When the (11-20) surface of InGa2PAs2 (space group P3m1) (6.1 Å film) is calculated with r2SCAN, the electron affinity is 4.73 eV. We ran PBEsol on Au5Sb (space group R32) and found that its lattice constant a is 5.193 Å and its lattice constant c is 13.96 Å. When Ge4SSe3 (space group Pmc2_1) is calculated with rev-vdW-DF2, the energy of formation is -0.28 eV per atom. We ran PBEsol on a (0 1 0)-oriented surface of WNb2CN2 (space group Amm2) (film 17.7 angstroms in thickness) and found that its density of states within about 0.2 eV of the Fermi level is 0.283 states/eV per atom. We ran PBEsol on a (1 0 0)-oriented surface of Ga3PAs2 (space group I-4m2) (film 5.9 angstroms in thickness) and found that its electron affinity is 4.94 eV. We ran PET-OMat-S+D3(BJ) (machine-learned potential) on a sheet of YInTe2Cl2 (space group Pc) (1 layer) and found that its cleavage energy is 0.21 J/m². We ran HSE06@PBE on a (0 1 0)-oriented surface of GeSi7 (space group Cmm2) (H-terminated 4.7 Å slab) and found that its electron affinity is 3.72 eV. We ran r2SCAN+rVV10 on a (1 0 0)-oriented surface of SnPb2Se3 (space group Immm) (film 4.3 angstroms in thickness) and found that its electron affinity is 3.30 eV. When a (0 0 1)-oriented surface of GeSi2 (space group C2/m) (H-terminated 22.5 Å slab) is calculated with PBE, the ionization potential is 4.36 eV. When a (11-20)-oriented surface of AlGa2P3 (space group P3m1) (film 7.7 angstroms in thickness) is calculated with PBEsol, the mean distance to the nearest neighbour is 2.332 Å, the distance between the film's outermost nuclei is 6.237 Å and the shortest distance between two atoms is 2.318 Å. When hcp Ru (space group P63/mmc) is calculated with PET-OMAD-S (machine-learned potential), the volume is 13.3 Å³ per atom. Experiment gives Ru (P63/mmc) a volume of 13.55 Å³/atom (diffraction). We ran vdW-DF-cx on substitutional Cl on the Se site in Zn3CdS3Se (space group Cm) (1 in every 4, with +1.6% equibiaxial strain parallel to (001) in the ordered crystal's frame) and found that its calculated widest gap near the Fermi level is 1.440 eV and its calculated gap between filled and empty levels is 0.000 eV. When the (010) surface of MoP2 (space group Cmc21) (22.3 Å film) is calculated with PBE, the work function is 4.91 eV. We ran PW91 on ZnBaOSe (space group Pm) and found that its mean electron mass is 0.38 electron masses. When L12 Au3Pd is calculated with rev-vdW-DF2, the density of states within about 0.4 eV of the Fermi level is 0.373 states/eV per atom and the energy of mixing from Pd and Au in the Fm-3m structure is -75.22 meV/atom. When a (1 0 0)-oriented surface of Sn2Cu2AuPd (space group I4mm) (film 6.0 angstroms in thickness) is calculated with PBE, the surface energy is 0.82 J/m².